DFT results

HSE06@PBE run on ordered Ga0.5Al0.5N (Pm, #6), +1.5% equibiaxial strain in (100), other strain components zero finished: calculated band gap = 2.79 eV
PBEsol run on TiReS4, isolated sheet, biaxial strain ε∥ = +1.5% finished: calculated band gap = 0.00 eV
LDA run on MgZnO2 (Pmmn), +1% biaxial strain in the (010) plane finished: calculated band gap = 2.23 eV [measured: MgZnO2 (alloy, P63mc): band gap 4.5 eV (film)]
PBE run on CaCoNiP2 (I-4m2), on the lattice of CaCoNiAs2 finished: calculated band gap = 0.00 eV
RPBE run on ordered LaW0.5Mo0.5N3 (Pmm2, #25), +1.2% axial strain in the [010] direction finished: calculated band gap = 0.00 eV
PBE run on ordered Sc0.25In0.25Al0.5N (I-4, #82), biaxial ε∥ = -1%, (001) plane finished: calculated band gap = 2.45 eV
HSE06@PBE run on β-quartz SiO2, +1.5% equibiaxial strain in (10-10), other strain components zero finished: calculated band gap = 7.30 eV [measured: unstrained SiO2 (amorphous, fused silica): band gap 9.0 eV (298 K)]
PBEsol run on TaCu (C2/m, #12), -1.5% axial strain in the [100] direction finished: calculated band gap = 0.00 eV
PBE0 run on InSb3Se3Te3 (R3m, #160) finished: calculated band gap = 0.92 eV
HSE06@PBE run on ordered Ga0.5Al0.5As (P3m1, #156) finished: calculated band gap = 1.25 eV
LDA run on ZnSnO3 (R3c), +3% biaxial strain in the (0001) plane, other dimensions held finished: calculated band gap = 0.62 eV [measured: unstrained ZnSnO3 (R3c): band gap 3.4 eV]
PBE run on GaAl3N4 (P3m1) finished: calculated band gap = 3.10 eV [measured: GaAl3N4 (alloy, P63mc): band gap 5.2 eV (film, doped, 295 K, photoluminescence)]
HSE06@PBE run on ordered In0.75Ga0.25P (Cm, #8), +0.5% axial strain in the [001] direction finished: calculated band gap = 1.28 eV [measured: In0.75Ga0.25P (P63mc): band gap 1.6 eV (nanostructure, 10 K, photoluminescence assigned to band-to-band emission)]
HSE06@PBE run on Al7N2P3As2 (Cm, #8) finished: calculated band gap = 1.65 eV
PBE0@PBE run on ordered W0.5Mo0.5O3 (Pm, #6), +2.4% axial strain along [010] at fixed cross-section finished: calculated band gap = 3.59 eV
HSE06@PBE run on Pb3Si3N8 (R3) finished: calculated band gap = 1.30 eV